DFT results

SevenNet-l3i5 (machine-learned potential) run on rhombohedral Ba₂LaRuO₆ (space group R3̄, no. 148), uniaxial strain ∥ [11̄00]: +1.6% finished: volume = 16 Å³/atom; vs measured: unstrained Ba2LaRuO6 (P-1): volume = 15.59 Å³/atom (diffraction)
DFT (r2SCAN) run on orthorhombic CaMgO₂ (space group Pmmn, no. 59) finished: hole mass (harmonic mean over directions) = 0.944 m_e